BeAg₂GeTe₃Se (space group #1) ((001)-plane biaxial strain: -1.5%) was studied in PBEsol, where its volume equals 26 Å³/atom.
W₃Ti (space group #223) was studied in MACE-MPA-0 (machine-learned potential), where its formation energy equals 0.1 eV/atom.
In the lab, MnCu2SiS4 (Pmn21) shows an ordered moment of 4.1 μB (for Mn, give or take 0.1, at 2 K, by neutron diffraction, on a powder). Within r2SCAN+rVV10, wurtz-stannite MnCu₂SiS₄ is found to have a largest spin moment on one atom of 4.362 μB.
Within PBEsol, Ba2Y2Ag2SeS5 (space group Cm) (on the lattice of Ba2La2Ag2SeS5) (remark: doubtful) is found to have a mean electronic relative permittivity of 6.985 and a long-wavelength refractive index (mean over directions) of 2.643.
Within HSEsol, MgSnPAs (space group #24) is found to have a calculated smallest direct gap of 1.584 eV.
Within HSE06, Mg₄ZnCdO₆ (space group #12) is found to have a formation energy of -2.2 eV/atom.
BaTiV₂O₈ (space group #164) was studied in PBEsol (remark: doubtful), where its hole mass (harmonic mean over directions) equals 2.167 m_e.
Within r²SCAN, Al (aluminum) (space group #191) is found to have a density of states within about 0.2 eV of the Fermi level of 0.403 states/eV per atom and a mean Fermi velocity of 14.14 10⁵ m/s.
Measurements on unstrained AlPt (cubic chiral B20 (FeSi type), P213) find a band gap of 0 eV (metallic, no gap). Within HSE06, AlPt (space group Pmma) (on the lattice of CoPt) is found to have a calculated band gap of 0.0 eV.
HfTa₂V₃C₆ (space group #123) was studied in r²SCAN, where its density equals 10.21 g/cm³, its mean distance to the nearest neighbour equals 2.164 Å, its lattice constant a equals 3.091 Å, its lattice constant c equals 13.03 Å and its mean distance from the V site to its 6 nearest neighbours equals 2.181 Å.
As measured, Sb2Se3 (Pnma) has a formation enthalpy of -127.7 kJ/mol, or -0.2647 eV/atom (298 K). antimonselite (antimony(III) selenide) was studied in LDA (remark: doubtful: it includes the strain energy of another functional's geometry), where its formation energy equals -0.2 eV/atom.
Cd₂Be₃S₂Te₃ (space group #160) was studied in PBEsol, where its lowest optical phonon at the zone centre (negative if imaginary) equals 26.95 cm⁻¹.